BaHgO2 (R-3m): theory against experiment

Lattice constant a
- expt.: 4.099 Å (powder, diffraction)
- calculated, PBE: 4.205 Å
- calculated, PBEsol: 4.096 Å
- calculated, r2SCAN: 4.122 Å

Lattice constant c
- expt.: 19.355 Å (powder, diffraction)
- calculated, PBEsol: 19.27 Å
- calculated, r2SCAN: 19.5 Å
- calculated, PBE: 19.61 Å